DFT results

HSE06 hybrid DFT run on LaAg5 (F-43m) finished: calculated band gap = 0.00 eV
r²SCAN+rVV10 run on rhombohedral Al4C3 (R-3m), +1.12% shear strain between [0001] and [11-20] finished: calculated band gap = 1.65 eV [experiment: unstrained Al4C3 (R-3m): band gap = 2.3 eV (single crystal, optical absorption)]